Computed values

GGA-PBEsol run on Cu3As (Pm-3m) finished: volume = 22.9 Å³/atom [experiment: Cu3As (P-3c1): volume = 13.48 Å³/atom (diffraction)]